| formula | symmetry | system | functional | result | expt. |
|---|---|---|---|---|---|
| indium monotelluride | #194 | uniaxial [11-20] strain of +0.8% | PBE+D3(BJ) | volume 36 Å³/atom | unstrained InTe (Fm-3m): volume = 29.22 Å³/atom (diffraction) |
| Er6Ni2Sn intermetallic | #71 | - | PBE | volume 25 Å³/atom | - |
| tungsten vanadium oxide (WVO4) | #65 | +2.4% uniaxial deformation along [100], cell otherwise fixed | WC | density of states within about 0.2 eV of the Fermi level 0.487 states/eV per atom; spin polarisation near the Fermi level 32.88 %; largest spin moment on one atom 1.501 μB; energy relative to the unstrained cell 11.34 meV/atom; uniaxial stress, positive in tension 14.16 GPa | - |
| bismuth ruthenium aluminum oxide (Bi2RuAlO6) | #123 | - | PBE | density of states within about 0.2 eV of the Fermi level 0.319 states/eV per atom; spin polarisation near the Fermi level -16.48 % | - |
| diindium pentatelluride | #87 | - | PBE+D3(BJ)+SOC | calculated smallest direct gap 0.829 eV | - |
| Al3SbAs2 | #156 | +2.25% [11-20]/[1-100] shear strain | PBEsol | calculated smallest direct gap 0.597 eV | - |
| scandium aluminum nitride (ScAlN2) | #166 | - | GW (G0W0@PBE) | calculated smallest direct gap 3.850 eV | - |
| trigonal barium disilicide | #164 | (0001) plane strained biaxially by -4.5% | PET-MAD-S 1.6 (machine-learned potential) | volume 24 Å³/atom | unstrained BaSi2 (P-3m1): volume = 25.20 Å³/atom (diffraction) |
| iron nickel boride (FeNiB) | #46 | +2.4% uniaxial deformation along [010], cell otherwise fixed | PBEsol | density of states within about 0.2 eV of the Fermi level 0.806 states/eV per atom; spin polarisation near the Fermi level -36.36 %; largest spin moment on one atom 1.929 μB; uniaxial stress, positive in tension 9.110 GPa | - |
| Ba3Mg2Bi3 intermetallic | #115 | in the unit cell of Ba3La2Bi3 | MS2 | density of states within about 0.2 eV of the Fermi level 0.505 states/eV per atom | - |
| scandium magnesium tin oxide (Sc2MgSnO6) | #187 | - | PBE | electron effective mass 0.55 m_e | - |
| Cs2BaSnBr5Cl | #38 | - | HSE06@PBE | calculated smallest direct gap 2.556 eV | - |